We ran PBE+U on Na2Y2V3O10 [I4/mmm] and found that its largest on-site spin moment is 1.000 μ_B.

In experiments on MgMn6Ge6 (P6/mmm), the ordered moment is 2.02 μB (for Mn, 1.4 K, neutron powder diffraction). We ran PBE on MgMn6Ge6 [P6/mmm] and found that its largest on-site spin moment is 2.150 μ_B.

We ran PBEsol on Co6PdNi [Pm, #6] and found that its shortest Co–neighbor distance in the first coordination shell is 2.406 Å and its largest Co–ligand distance in the first coordination shell is 2.577 Å.

We ran LDA on nickel hexafluorosilicate [P4/mmm, #123] and found that its volume per atom is 13.5 Å³ per atom.

We ran PBE on In4P2AsSb [Cm, #8] and found that its volume per atom is 29.6 Å³ per atom.

As measured, MgZn2O3 (alloy, P63mc) has a band gap of 3.99 eV (film, optical transmission). When MgZn2O3 [P3m1, #156] (+1.5% (0001) biaxial strain) is calculated with LDA, the calculated minimum direct band gap is 1.199 eV.

When scandium tantalate [Pc, #7] (at a pressure of 3 GPa) is calculated with PBEsol (remark: doubtful), the hole effective mass (harmonic mean over directions) is 4.645 m0.

We ran PET-MAD-S 1.6 (machine-learned potential) on LiPSe2 [Cc, #9] and found that its bulk modulus B is 21 GPa.

Experiment gives PbBiO2Cl (Cmcm) an optical gap of 2.45 eV (at an unstated temperature, by diffuse reflectance, on a powder). When perite (PbBiO2Cl) ([010], [001] shear strain component = +4.5%) is calculated with PBE, the calculated band gap E_g is 2.10 eV.

We ran PBEsol on VMoC2 [P4/mmm, #123] (+1.5% (110) biaxial strain) and found that its D(E) averaged from about 0.2 eV below to about 0.2 eV above E_F is 0.591 states/eV per atom and its average v_F is 5.122 10⁵ m/s.

We ran RPBE on Zr2CN [P4/mmm, #123] (ordering with P4/mmm symmetry, 22% of pairs unlike) (remark: doubtful: it includes the strain energy of another functional's geometry) and found that its ΔE relative to the P4mm configuration is 16.26 meV atom⁻¹.

In the lab, unstrained PbCl2 (orthorhombic, Pnma) shows a band gap of 4.86 eV (5 K, from n=1 and n=2 excitons, assumed hydrogenic, exciton series). We ran HSE06 on lead chloride [Fm-3m, #225] (uniaxial [110] strain of -1.5%) and found that its calculated minimum direct band gap is 5.213 eV.